First-principles data

Compound & Symmetry & System & Functional & Result & lab value \\
\hline
GeTeO$_{4}$ & P2$_{1}$/m & - & the RPA on parting layers (on PBEsol's orbitals, with r²SCAN+D4's spacing and relaxation) & RPA exfoliation energy 25.2 meV/Å² & - \\
YbHf$_{6}$O$_{10}$N$_{2}$ & P1 & - & DFT-r2SCAN & incompressibility 200 GPa & - \\
K$_{3}$Cu$_{2}$Au$_{12}$ & Cmmm & (010) face & DFT-r2SCAN & surface energy 0.3 J/m2 & - \\
YCI & P21/c & - & rev-vdW-DF2 & atomic volume 25 Å³/atom & YCI (C2/m): volume 24.03 Å³/atom (diffraction) \\
α-ZnP2 & P43212 & - & DFT-HSE06 & computed smallest direct gap 2.26 eV & smallest direct gap 2.46 eV (at an unstated temperature) \\
skippenite (Bi$_{2}$TeSe$_{2}$) & - & - & HSE06 with spin-orbit coupling & computed E$_{g}$ 0.2 eV & Bi2TeSe2 (alloy, R-3m): band gap 0.25 eV (ARPES at 10-80 K) \\
delafossite AgScO$_{2}$ & - & - & DFT-HSE06 & net magnetic moment μ 0.0 Bohr magnetons per atom & - \\
CaY$_{4}$Pt$_{3}$ & I4/mcm & - & DFT-r2SCAN & formation energy -1.0 eV per atom & - \\
TeS & P3$_{1}$21 & H$_{\mathrm{i}}$ defect & r²SCAN+rVV10, against HSE06's band edges & donor ionization energy ΔE$_{D}$ from the conduction band edge 0.57 eV; energy of the defect's acceptor level (E$_{VBM}$ = 0) 0.64 eV; deepest defect energy level (above the VBM or below the CBM, whichever is closer) 0.57 eV; defect formation energy of interstitial hydrogen in the +1 charge state for E$_{F}$ at the top of the valence band 0.80 eV & - \\
NbMoO$_{4}$ & P2$_{1}$ & (001) face & DFT-r2SCAN & surface energy 1.4 J/m2 & - \\
Nb$_{2}$FeB$_{2}$ & P4/mbm & - & DFT-r2SCAN & formation energy -0.7 eV per atom & - \\
wurtzite BeS & P63mc & Li on Be's site & the study of a defect (r²SCAN+rVV10, against HSE06's band edges, with one trapped carrier's self-interaction removed) & ΔH$_{f}$ of the defect at E$_{F}$ = E$_{VBM}$ + E$_{g}$/2 in its most favorable growth limit -0.13 eV & - \\